LaCu2Sn2 (P4/nmm): theory against experiment

### Lattice constant a
| source | value | notes |
|---|---|---|
| PBE | 4.524 Å | calculated |
| PBEsol | 4.451 Å | calculated |
| r2SCAN | 4.492 Å | calculated |
| lab | 4.464 Å | diffraction |
| lab | 4.485 Å | CaBe2Ge2 type |

### Lattice constant c
| source | value | notes |
|---|---|---|
| r2SCAN | 10.64 Å | calculated |
| PBE | 10.71 Å | calculated |
| PBEsol | 10.53 Å | calculated |
| lab | 10.509 Å | diffraction |

### Volume
| source | value | notes |
|---|---|---|
| PBE | 21.93 Å³/atom | calculated |
| PBEsol | 20.85 Å³/atom | calculated |
| r2SCAN | 21.47 Å³/atom | calculated |
| PET-OMAD-S (machine-learned potential) | 20.79 Å³/atom | calculated |
| PET-OMat-S (machine-learned potential) | 21.74 Å³/atom | calculated |
| PET-MAD-S 1.6 (machine-learned potential) | 21.33 Å³/atom | calculated |
| lab | 20.94 Å³/atom | diffraction |